Simulation summary

In the lab, unstrained TiBaO3 (P4mm) shows a band gap of 3.1 eV (powder, diffuse reflectance).
Task: estimate the PBE result for rhombohedral TiBaO3 (+1.5% biaxial strain in the (0001) plane).
Answer: theoretical band gap 2.5 eV

As measured, unstrained BAs (zincblende, F-43m) has a band gap of 1.82 eV.
Task: estimate the HSE06@PBE result for cubic BAs (F-43m) (-1.5% uniaxial strain along [110]).
Answer: theoretical band gap 1.7 eV